With r²SCAN+rVV10, we obtain for Au2Bi3 [P63/mmc] a net moment of 0.00 μB per atom.
With r²SCAN+rVV10, we obtain for Ti4ZnBi2 [I4/mcm] a net moment of 0.69 μB per atom.
Calculations on the point defect O_i in La9Ni5O19 [Fmm2] with r²SCAN+U yield a binding energy of one added O atom of 1.00 eV, a volume that one added O atom takes up of -7.7 Å³, a change of the cell's net moment with one O atom added of 2 μB and a size of the change of volume on adding one O atom of 7.67 Å³.
With r²SCAN, we obtain for Zr4CoCu [P4/mcc] a volume of 18.7 Å³ per atom.
With r²SCAN+rVV10, we obtain for Bi4As3Se [Pm] a bulk modulus of 46 GPa.
Calculations on Bi3O3S [R-3] with r²SCAN yield a net moment of 0.00 μB per atom.
Calculations on a neutral O vacancy in Sr4Sn4O11 [P1] (O-rich) with r²SCAN yield a defect formation energy of 3.33 eV.
Calculations on the (001) Zr4BN2 surface [C2/m] with r²SCAN yield a work function of 3.33 eV.
Calculations on Fe8PtGa7Te8O48 [P312] with HSE yield a volume of 10.6 Å³ per atom.
Calculations on K2Mn2C12O12·2H2O [P21/c] with HSE yield a calculated least direct gap of 3.69 eV.
With r²SCAN, we obtain for MgGa2SiAs4 [I-42m] a volume of 23.1 Å³ per atom.
With HSE, we obtain for Sb2O2S [Pnnm] a volume of 17.3 Å³ per atom.
With r²SCAN, we obtain for Ti3PdZn2 [Pmmm] (no spin) a density of 6.92 g/cm³, a cohesive energy of 3.82 eV/atom and a states at Fermi level of 1.05 per eV per atom.
Calculations on ScInTe3 [R3m] with rev-vdW-DF2 yield a calculated band gap of 0.28 eV.
Calculations on Sr2Rh5B4 [Fmmm] with r²SCAN yield a bulk modulus of 162 GPa.
Calculations on Ruddlesden-Popper Sr2MoO4 with r²SCAN+rVV10 yield an elongation of the equilibrium shape of 1, a flatness of the equilibrium shape of 1.16, a share of the equilibrium shape on its main form of face of 33 %, a mean surface energy of the equilibrium shape of 1.26 J/m², a formation energy of a 5 nm particle of -2.662 eV per atom and a sphericity of the equilibrium shape of 0.91.
With r²SCAN, we obtain for the (10-13) Ru3Al2Ge surface [P-3m1] a work function of 4.63 eV.
With r²SCAN, we obtain for Lu17Al6OsO36 [P1] a shear modulus of 77 GPa and a Young's modulus of 202 GPa.
Calculations on CaCu5-type GdCu5 with r²SCAN yield a largest atomic moment of 7.09 μB, a magnetisation of 0.99 T, a size of the spin polarisation at Fermi level of 18 % and a lead of parallel spins over the best other order of 6 meV per magnetic atom.
Calculations on Gd2HgS4 [Fd-3m] with r²SCAN (remark: the magnetic order is undecided) yield a largest atomic moment of 6.96 μB, a magnetisation of 0.00 T and a lead of parallel spins over the best other order of -3 meV per magnetic atom.
With r²SCAN, we obtain for Dy2Cu12Ga5 [R-3m] a shear modulus of 51 GPa and a Young's modulus of 135 GPa.
Calculations on orthorhombic elemental iodine with r²SCAN+rVV10 yield a volume of 40.7 Å³ per atom. Experiment gives it a volume of 41.15 Å³/atom (100 K, diffraction).
Calculations on the (106) CuMgInTe3 surface [I-42d] with r²SCAN+rVV10 yield a surface energy of 0.51 J/m².
Calculations on Ac3Mg2Au3In [Amm2] with r²SCAN yield an energy of formation of -0.74 eV per atom.
Calculations on YRuSi [P4/nmm] with r²SCAN (remark: another defect is cheaper) yield an energy of the cheapest swap of two unlike atoms of 3.66 eV.
Calculations on Ni16MnSn15O48 [R3] with r²SCAN+U yield an energy of formation of -1.62 eV per atom.
Calculations on Eu3Pb7 [Cmmm] with r²SCAN yield a density of 10.45 g/cm³, an energy above competing phases of 22 meV/atom, a cohesive energy of 3.15 eV/atom and a states at Fermi level of 0.61 per eV per atom.
With r²SCAN, we obtain for Ti15ReN8 [Imm2] a volume of 12.2 Å³ per atom.
With r²SCAN, we obtain for Zr4Zn2N [Fd-3m] a net moment of 0.00 μB per atom.
With vdW-DF3-opt2, we obtain for Sb8Te3 [R-3m] a net moment of 0.00 μB per atom.
With r²SCAN, we obtain for the (201) Sc3Ir5Si2 surface [P4/mbm] a work function of 3.90 eV.
With r²SCAN, we obtain for Mo6RuGa [Pm-3] a volume of 15.2 Å³ per atom.